Computed values

Within PBE, K2PdC2 (P-3m1, #164) is found to have a theoretical smallest direct gap of 1.436 eV. In the lab, it shows a smallest direct gap of 2.55 eV (powder, diffuse reflectance).